- SrMg₂PtPb [I4mm, No. 107]: DFT-LDA density of states within about 0.2 eV of the Fermi energy 0.605 states/eV per atom
- SiO₂ (silica) [I-42d, No. 122], +1% [110] uniaxial strain: HISS V/N 15.7 A^3/atom [observed: unstrained SiO2 (P3221): volume 12.56 Å³/atom (diffraction)]
- RbKS₅ [Cm, No. 8]: PET-OMat-S (machine-learned potential) lowest zone-center optical phonon frequency (negative if imaginary) 33.42 cm⁻¹
- SrSO₄ (strontium sulfate) [I4₁/amd, No. 141]: DFT (PBEsol) (remark: without LO-TO splitting) highest-frequency Γ mode without LO–TO splitting 1090 cm⁻¹ [observed: SrSO4 (Pnma): highest zone-centre phonon 1190 cm⁻¹ (295 K, Raman spectroscopy)]
- Sr2AgSb [R-3m]: MACE-MPA-0 (machine-learned potential) shear modulus (VRH average) 15.92 GPa, isotropic Young's modulus in the Voigt–Reuss–Hill (VRH) scheme 39.98 GPa, Poisson's ratio (Hill) 0.256, longitudinal wave velocity of the polycrystalline aggregate 3.036 km/s, transverse sound velocity vt of the polycrystalline aggregate 1.740 km/s, Debye characteristic temperature from elastic data 181.3 K
- Cs₂CaMgSb₂ [P-4m2, No. 115]: mTASK reciprocal of the direction-averaged inverse hole effective mass 1.005 m_0
- RhCo3Pt2 [P2/m]: DFT (PBEsol) V/N 12.7 A^3/atom
- Sc₂InAl₂N₅ [R3m, No. 160]: r2SCAN meta-GGA formation energy per atom -1.32 eV atom⁻¹